Within PBEsol, a neutral Sb vacancy (site 5 of 6) in trigonal InGa3Al2Sb6 (space group P3m1, No. 156) (36-atom supercell) is found to have a calculated HOMO-LUMO gap of 0.000 eV.
Within SevenNet-l3i5 (machine-learned potential), monoclinic Mn2SiGe (space group P2_1, No. 4) is found to have a min. optical phonon freq. at Γ (imag. as negative) of 102.9 cm⁻¹.
Within PET-OMat-S (machine-learned potential), a Sc-on-Nb substitution in hexagonal NbSiC2 (space group P6_3mc, No. 186) (1 out of 8) is found to have a substitution energy E_sub of -0.65 eV.
A 2D sheet of α-Hg2MoO4 (thickness 1 layer) was studied in r²SCAN+rVV10, where its cleaving energy equals 0.66 J m⁻².
rock-salt ZrN(001) (11.5 Å slab) was studied in LDA, where its electronic density of states near the Fermi level (within about 0.2 eV) equals 0.344 states/eV per atom.
Co2CdSi (space group P4/mmm) was studied in SevenNet-0 (machine-learned potential), where its C44 equals 44.57 GPa, its ν (Hill average) equals 0.361, its longitudinal acoustic velocity (polycrystalline average) equals 5.637 km/s, its transverse elastic wave velocity in the polycrystal equals 2.625 km/s and its ΘD (elastic) equals 374.4 K.
Within HSE06, a Zn-on-Co substitution in orthorhombic Ca2Co2O5 (space group Pbam, No. 55) (1 out of 8) is found to have a total spin magnetic moment of the cell of 15 μ_B and a largest local magnetic moment (spin contribution) of 2.768 μ_B.
fcc Co was studied in RPBE, where its cell volume per atom equals 11.3 Å3/atom. In experiments on it, the volume is 11.13 Å³/atom (diffraction).
orthorhombic MgZn2Te3 (space group Imm2, No. 44) was studied in PBEsol, where its calculated largest spacing between adjacent energy levels near the Fermi level equals 1.513 eV and its calculated HOMO-LUMO gap equals 1.513 eV.
trigonal PbSi5C6 (space group P31m, No. 157) was studied in PBE, where its cell length a equals 5.527 Å, its c-axis lattice parameter equals 5.243 Å, its density equals 5.024 g/cm³, its average nearest-neighbor distance equals 1.921 Å and its smallest interatomic separation equals 1.860 Å.
Within PBE, HfGeSn2O8 (space group Immm) is found to have a hole effective mass mh* harmonically averaged over directions of 1.662 m_0, a G_Hill of 90.68 GPa, a VRH-averaged elastic modulus E of 233.5 GPa, a Γ-point frequency of the computational cell's topmost phonon branch of 777.2 cm⁻¹, a mixing energy relative to HfSnO4 and GeSnO4 in the Cmmm structure of 25.52 meV/atom and a ν (Hill average) of 0.287.
orthorhombic SiGe(010) (space group Imm2, No. 44) (H-terminated 5.9 Å slab) was studied in PBE, where its ionization potential equals 4.76 eV.